monoclinic Pd$_8$Zn$_2$Sb in C2/m, (110) face, slab thickness = 7.7 Å | r2SCAN meta-GGA | work function 4.47 eV
V4SnC2Se in P-6m2, (11-20) surface, 4.6 Å film | rev-vdW-DF2 | N(E) within ~0.2 eV of E$_F$ 0.646 states/eV per atom
Ca2Pd2Si in Fdd2, neutral Si-on-Pd antisite, 30-atom cell, from the pure elements | HSE06 hybrid DFT (remark: doubtful: it includes the strain energy of another functional's geometry) | E$_f$ 1.42 eV
Au5Ag, (10-10) film, about 9 Å thick ({11-20} on the underlying hexagonal axes), with Cu for the outermost Au | optPBE-vdW (remark: doubtful) | N(E) within ~0.2 eV of E$_F$ 0.247 states/eV per atom
cubic RhAuCu$_4$ in F$\bar{4}$3m, neutral Rh vacancy, periodic cell with 24 atoms | r2SCAN meta-GGA | N(E) within ~0.4 eV of E$_F$ 0.418 states/eV per atom
tetragonal Pd$_4$Ag$_3$Ga in I4/mmm, (100) face, slab thickness = 6.2 Å | DFT (PBEsol) | N(E) within ~0.2 eV of E$_F$ 0.340 states/eV per atom
orthorhombic Mn in Cmcm | DFT-LDA | N(E) within ~0.4 eV of E$_F$ 1.323 states/eV per atom
trigonal Sr$_3$PtIn$_3$Sn$_2$ in P31m, neutral Sn vacancy, 27 atoms per supercell, pure elements as reference | WC (remark: doubtful: it includes the strain energy of another functional's geometry) | E$_f$ 1.32 eV
triclinic BiTaO$_4$, Cd-on-Bi substitution (site 1 of 2), 1 out of 4 | WC (remark: doubtful: the moment doesn't fit the electron count, so bands are partly filled on this k-mesh) | calculated largest energy gap near the Fermi level 2.610 eV | calculated highest occupied to lowest unoccupied eigenvalue gap 0.000 eV; vs measured: undoped BiTaO4 (P-1): band gap 2.77 eV (powder, UV-visible diffuse reflectance)
SrMg$_2$Ag$_4$, slab cut parallel to the (100) plane, around 11 Å in thickness, indices relative to the ordered structure's axes | r2SCAN meta-GGA (remark: doubtful) | N(E) within ~0.2 eV of E$_F$ 0.426 states/eV per atom
monoclinic HgTl$_2$SnI$_4$ in C2/m, (010) face, slab thickness = 11.6 Å | r2SCAN+D3(BJ)-ATM | surface energy per unit area 0.24 J m⁻²
MgFe$_6$Ge$_4$, slab cut parallel to the (0001) plane, around 13 Å in thickness, indices relative to the ordered structure's axes, outermost Ge exchanged for Pb | HSE06 hybrid DFT | calculated band-gap energy 0.00 eV
Nb3Cr3C in Fd-3m, Sc substituting for Nb, 1 in 12 | r2SCAN meta-GGA | N(E) within ~0.4 eV of E$_F$ 0.720 states/eV per atom
CoPdNi2 in P3m1, (11-20) surface, 3.9 Å film | DFT (PBEsol) | N(E) within ~0.2 eV of E$_F$ 1.512 states/eV per atom | spin polarisation of the electronic states near the Fermi level -77.69 % | largest on-site spin moment 2.013 Bohr magnetons
HfSnS2Te2 in P2/m, sheet, 1 layer | r2SCAN+rVV10 (remark: doubtful: it includes the strain energy of another functional's geometry) | formation energy from the elements -0.73 eV/atom
monoclinic Y$_2$PdGa$_2$ in C2/m, Zn-on-Ga substitution (4-fold site), dopant: Zn, 8.33% | HSE06 hybrid DFT | N(E) within ~0.4 eV of E$_F$ 0.535 states/eV per atom